Calculated properties

Within DFT-r2SCAN, CoPd5ScTi [P4/mmm, No. 123] is found to have a maximum magnetic moment on an individual atom of 1.81 μ_B, a magnetization of 0.13 T, a spin polarization ratio at the Fermi energy (absolute value) of 70 % and an energy advantage of parallel spin alignment over the best alternative arrangement of 21 meV per magnetic atom.

Within r2SCAN+U, Ni3Si2O5(OH)4 [P31m] (remark: the magnetic order is undecided) is found to have a maximum magnetic moment on an individual atom of 1.71 μ_B, a magnetization of 0.39 T and an energy advantage of parallel spin alignment over the best alternative arrangement of 0.0 meV per magnetic atom.

alpha-MnTe [P63/mmc, No. 194] was studied in DFT-r2SCAN, where its maximum magnetic moment on an individual atom equals 4.38 μ_B, its magnetization equals 0.00 T and its energy advantage of parallel spin alignment over the best alternative arrangement equals -151 meV per magnetic atom. In the lab, it shows an ordered moment of 5 μB (NiAs type, for Mn).

Within DFT-r2SCAN, InLaN5Sc3 [P1, No. 1] (remark: the magnetic order is undecided) is found to have a maximum magnetic moment on an individual atom of 0.09 μ_B, a magnetization of 0.01 T and a spin polarization ratio at the Fermi energy (absolute value) of 4 %.

Within DFT-r2SCAN, CrIr [P-6m2, No. 187] is found to have a maximum magnetic moment on an individual atom of 2.74 μ_B, a magnetization of 0.00 T, a spin polarization ratio at the Fermi energy (absolute value) of 0.00 % and an energy advantage of parallel spin alignment over the best alternative arrangement of -302 meV per magnetic atom.

Al2FeMn [I4/mmm, No. 139] was studied in DFT-PBEsol (remark: the magnetic order is undecided), where its maximum magnetic moment on an individual atom equals 2.07 μ_B, its magnetization equals 0.00 T, its spin polarization ratio at the Fermi energy (absolute value) equals 0.00 % and its energy advantage of parallel spin alignment over the best alternative arrangement equals -1 meV per magnetic atom. When Al2FeMn (alloy, Pm-3m) is measured, the saturation moment per atom is 0.4725 μB (5 K, vibrating sample magnetometry).

L10-ordered GaMn was studied in DFT-r2SCAN, where its maximum magnetic moment on an individual atom equals 3.44 μ_B, its magnetization equals 0.00 T, its spin polarization ratio at the Fermi energy (absolute value) equals 0.00 % and its energy advantage of parallel spin alignment over the best alternative arrangement equals -73 meV per magnetic atom. When GaMn (L1_0, P4/mmm) is measured, the saturation magnetisation is 0.78 T.

Within DFT-r2SCAN, CaSi2Sr4 [P21/m, No. 11] (remark: the magnetic order is undecided) is found to have a maximum magnetic moment on an individual atom of 0.08 μ_B, a magnetization of 0.01 T and a spin polarization ratio at the Fermi energy (absolute value) of 18 %.

Within DFT-r2SCAN, Ba2Fe2O5 [P1, No. 1] is found to have a maximum magnetic moment on an individual atom of 3.74 μ_B, a magnetization of 0.00 T and an energy advantage of parallel spin alignment over the best alternative arrangement of -305 meV per magnetic atom. As measured, BaFeO2.5 (monoclinic vacancy-ordered perovskite, P21/c) has an ordered moment of 3.8 μB (for Fe, 300 K, neutron powder diffraction).

Cr6Pt [C2/m] was studied in DFT-r2SCAN, where its maximum magnetic moment on an individual atom equals 3.06 μ_B, its magnetization equals 0.00 T and its spin polarization ratio at the Fermi energy (absolute value) equals 0.00 %.

FeNb5O14 [C2/m, No. 12] was studied in DFT-r2SCAN, where its maximum magnetic moment on an individual atom equals 3.83 μ_B, its magnetization equals 0.00 T and its energy advantage of parallel spin alignment over the best alternative arrangement equals -121 meV per magnetic atom.

Within r2SCAN+U, CrO4Zn2 [Fd-3m, No. 227] is found to have a maximum magnetic moment on an individual atom of 1.56 μ_B, a magnetization of 0.00 T and an energy advantage of parallel spin alignment over the best alternative arrangement of -2 meV per magnetic atom.

Ca2Cr2O7Sr [Cmcm, No. 63] was studied in r2SCAN+U, where its maximum magnetic moment on an individual atom equals 1.62 μ_B, its magnetization equals 0.00 T and its energy advantage of parallel spin alignment over the best alternative arrangement equals -55 meV per magnetic atom.

AlC2Mn2Nb [P63/mmc, No. 194] was studied in DFT-PBEsol, where its maximum magnetic moment on an individual atom equals 1.30 μ_B, its magnetization equals 0.00 T, its spin polarization ratio at the Fermi energy (absolute value) equals 0.00 % and its energy advantage of parallel spin alignment over the best alternative arrangement equals -45 meV per magnetic atom.

Au2Ti [Immm, No. 71] was studied in DFT-r2SCAN, where its maximum magnetic moment on an individual atom equals 0.65 μ_B, its magnetization equals 0.00 T, its spin polarization ratio at the Fermi energy (absolute value) equals 0.00 % and its energy advantage of parallel spin alignment over the best alternative arrangement equals -18.3 meV per magnetic atom.

MnO7SeW [P21/c, No. 14] was studied in HSE06+D3 (remark: the magnetic order is undecided), where its maximum magnetic moment on an individual atom equals 2.53 μ_B and its magnetization equals 0.30 T.